DFT results

Compound; Symmetry; Case; Theory; Remark; Result; measured
SrIn2As2; P6_3/mmc; -; PBE0; -; calculated band gap 0.7 eV; -
aluminum bromide (AlBr3); P2_1/c; -; MS2; it relaxed far from the starting structure; formation energy per atom -1.2 eV per atom; formation enthalpy = -511 kJ/mol (298 K)
iron pyrite (FeS2); -; -; PBE0; of the electrons alone, at long wavelengths; "n 3.06; birefringence magnitude 0.000"; refractive index = 2.5 (pyrite type, at 496 nm)
CuAl2-type iron digermanide; -; -; revTPSS; -; formation energy per atom -0.2 eV per atom; -
inverse spinel nickel ferrite; Imma; -; HSE06+D3; D3 may have made this false; net magnetization 0.3 μB per atom; NiFe2O4 (inverse spinel, Fd-3m): saturation moment per atom = 0.329 μB (extrapolated to 0 K)
L12 trinickel aluminide; -; -; MACE-MPA-0 (a learned potential that was trained on PBE), at its own relaxed structure and not DFT's; -; volume per atom 11 Å³/atom; -
Ba3InS4Cl; I4/mcm; -; MS2; -; calculated Eg^dir 3.31 eV; -
Sn2P2S6; Pc; on the r2SCAN structure; G0W0@r2SCAN; -; calculated band gap 3.3 eV; -
Eu2ZnGe2OS6; P-42_1m; -; rev-vdW-DF2; -; volume per atom 22 Å³/atom; -
alpha-SnSe; Pnma; -; r2SCANh, Reuss's bound, as under hydrostatic pressure; -; bulk elastic modulus 22 GPa; bulk modulus = 31.1 GPa (alpha-SnSe, GeS type, orthorhombic Pnma, synchrotron powder XRD in DAC)
Na7Co2O6; C2/c; -; vdW-DF3-opt2; -; "lattice parameter a 14.673 Å; lattice constant b 5.709 Å; c lattice constant 10.498 Å; unit-cell angle β 105.47 deg"; -
barium azide (Ba(N3)2); P2_1/m; -; r2SCAN+rVV10; -; "lattice parameter a 5.418 Å; lattice constant b 4.350 Å; c lattice constant 9.554 Å; unit-cell angle β 99.38 deg"; a = 5.448, b = 4.399, c = 9.613 Å (single crystal, single-crystal X-ray diffraction, on the paper's own axes)